Computed values

At the PET-OMat-S (machine-learned potential) level, ordered PbSe₀.₅Te₀.₅ in P4/nmm, No. 129 (+2.4% (001) biaxial strain) (remark: without LO-TO splitting) shows a highest Γ-point phonon frequency of 125 1/cm.
At the vdW-DF2 level, YScPtPd in F-43m, No. 216 shows a bulk modulus of 97 GPa.
At the r2SCAN level, LaBiO2S in P3m1 shows a cell volume per atom of 19.2 Å3/atom.
At the LDA level, PdPbF₆ in R-3m, No. 166 shows a calculated Eg (direct) of 1.520 eV.
According to r2SCAN+D3(BJ), Te₃SeO₈ in Ama2, No. 40 has a ΔHf of -0.97 eV atom⁻¹.
At the r2SCAN level, MgCd2Se2Te in Cm shows a cell volume per atom of 30.0 Å3/atom.
According to PBEsol, CaCd₂Ga₂N₄ in Cm, No. 8 (at the lattice parameters of CaMg₂Ga₂N₄) (remark: doubtful) has a mean high-frequency relative permittivity of 7.995 and a n∞ (orientational average) of 2.828.
According to MACE-MPA-0 (machine-learned potential), Sc₂RuPd in P4/mmm, No. 123 has an arithmetic mean of the Voigt and Reuss shear moduli of 55.55 GPa, a Young's modulus (Voigt–Reuss–Hill average) of 145.6 GPa, a C11 of 226.0 GPa, a C12 of 76.46 GPa, a C13 of 86.46 GPa and a C33 of 200.9 GPa.
According to MACE-MPA-0 (machine-learned potential), Mg4Al3GaAs4O4 in P1 has a ΔHf of -1.45 eV atom⁻¹.
At the r2SCAN level, ordered Ba₀.₅Sr₀.₅Ga₂ in P6/mmm, No. 191 shows an electronic density of states near the Fermi level (within about 0.2 eV) of 0.451 states/eV per atom, a Drude plasma energy ħω_p averaged over directions of 3.397 eV, a ħω_p,ab of 3.974 eV, a Drude plasma energy ħω_p along the c axis of 1.741 eV, a ⟨ρλ⟩ (orientational average) of 23.12 10⁻¹⁶ Ω m² and a basal-plane ρλ of 17.31 10⁻¹⁶ Ω m².
At the HSE06 level, Li₃NbS₃Te in R3m, No. 160 (-1% (0001) biaxial strain) shows a calculated electronic band gap of 3.09 eV.
According to PBEsol, Ag2Ga2TeS3 in C2 has a directionally averaged hole effective mass (harmonic mean) of 0.247 m₀, an arithmetic mean of the Voigt and Reuss shear moduli of 19.20 GPa, a Young's modulus (Voigt–Reuss–Hill average) of 52.32 GPa, an ω_max(Γ) of the simulation cell of 336.8 1/cm, an enthalpy of mixing ΔH_mix from the I-42d end members AgGaS₂ and AgGaTe₂ of 24.53 meV per atom and a Poisson's ratio (Voigt–Reuss–Hill average) of 0.362.
Measurements on InSe (R3m) find a smallest direct gap of 1.35 eV (rhombohedral). At the GW (G0W0 from HSE06) level, gamma-InSe in R3m shows a calculated Eg (direct) of 1.599 eV.
According to PBEsol, ZrAgAl in P-6m2, No. 187 (uniaxial strain ε = -1.5% along [0001]) has a cell volume per atom of 18.1 Å3/atom.
At the WC level, HfPd₂Te₆ in R-3, No. 148 (remark: doubtful: it includes the strain energy of another functional's geometry) shows an enthalpy of mixing ΔH_mix from the P-3m1 end members PdTe₂ and HfTe₂ of 110.9 meV per atom.
According to LDA, TaMoAs₂ in Imm2, No. 44 has a ΔHf of -0.45 eV atom⁻¹.
At the r2SCAN level, Ni₇Al in I4/mmm, No. 139 (-0.75% (100) biaxial strain) shows a calculated electronic band gap of 0.00 eV.
According to r2SCAN, TaW₂Ti in Imm2, No. 44 has a cell volume per atom of 16.5 Å3/atom.
At the PBEsol level, ScTaMo₄ in F-43m, No. 216 shows an electronic density of states near the Fermi level (within about 0.2 eV) of 0.500 states/eV per atom, an arithmetic mean of the Voigt and Reuss shear moduli of 69.32 GPa, a Young's modulus (Voigt–Reuss–Hill average) of 187.4 GPa, a C11 of 288.3 GPa, a C12 of 172.8 GPa and a C44 of 78.31 GPa.
At the HSE06+BSE level, Ba₃HfZrTiO₉ in P3m1, No. 156 (+1% (0001) biaxial strain) shows a lowest direct exciton binding energy of 0.759 eV and a refractive index at 589 nm including excitonic effects of 2.234.
When unstrained BAs (F-43m) is measured, the volume is 13.63 Å³/atom (diffraction). According to WC, cubic boron arsenide in F-43m, No. 216 (uniaxial strain ε = -2% along [001]) has a cell volume per atom of 13.5 Å3/atom.
At the GFN1-xTB (tight binding) level, r-boron nitride (uniaxial strain ε = +2% along [11-20]) shows a strain energy Es of 8.581 meV per atom and an applied uniaxial stress (σ > 0 for tension) of 14.70 GPa.
At the rVV10 level, Ti₂SnSe₆ in P-3m1, No. 164 (remark: without LO-TO splitting) shows a highest Γ-point phonon frequency of 263 1/cm.
According to PBEsol, BaSrO4 in Pmmm (1 + 1 superlattice) has a mean high-frequency relative permittivity of 3.390 and a n∞ (orientational average) of 1.841.